Calculated properties

Nb2Mo2CN3 (P2/m) by WC -> density of states within about 0.2 eV of the Fermi energy 0.283 states/eV per atom
A-type yttrium oxide (P-3m1, trigonal) by DFT-PBE -> theoretical band gap 4.17 eV [observed: Y2O3 (bixbyite, Ia-3): band gap = 5.5 eV]
ScBi2FeO6 (R3, rhombohedral) by DFT-PBE -> a-axis length 5.712 Å, cell length c 14.41 Å, ρ_calc 7.519 g/cm^3, nearest-neighbor distance averaged over all atoms 2.071 Å
Sn3GeSi2N8 (Pm, monoclinic), +1.5% biaxial strain in the (001) plane, other dimensions held by DFT-PBE -> strain energy E_s 5.158 meV per atom, average in-plane stress (tensile positive) 4.170 GPa
GeGa2Te4 (I-4m2, tetragonal) by PET-OMat-S (machine-learned potential) (remark: without LO-TO splitting) -> highest Γ-point phonon frequency 196 cm⁻¹
SnGeSi2O8 (Cmm2, orthorhombic), +1.6% biaxial strain in the (100) plane by DFT-PBEsol -> directional harmonic mean hole mass ⟨1/m_h*⟩⁻¹ 1.412 mₑ, strain energy E_s 8.762 meV per atom, average in-plane stress (tensile positive) 9.481 GPa
Na2TaNbO6 (R3, rhombohedral), +1.5% biaxial strain in the (0001) plane by PET-OMat-S (machine-learned potential) -> volume 13.7 Å^3/atom
MnFe3 (R-3m, rhombohedral), -1% biaxial strain in the (11-20) plane by DFT-PBEsol -> density of states within about 0.2 eV of the Fermi energy 1.139 states/eV per atom, average Fermi velocity 2.802 10⁵ m/s, spin polarization near E_F 47.03 %, highest spin magnetic moment among all atomic sites 2.024 Bohr magnetons, average in-plane stress (tensile positive) -4.948 GPa
ZrTiNbN3 (Imm2, orthorhombic), +1.6% biaxial strain in the (001) plane by DFT-PBE -> volume 11.1 Å^3/atom
AuSbAsI (P3m1), at 2 GPa by DFT-PBE -> volume 25.6 Å^3/atom
IrNi3GeSi3 (Pm) by PET-OMat-S (machine-learned potential) -> softest optical mode frequency at q = 0 (negative if unstable) 107.2 cm⁻¹
Cs3RbF4 (Cmmm, orthorhombic), +1.5% uniaxial strain along [100], other dimensions held by AM05 -> theoretical lowest direct bandgap 5.267 eV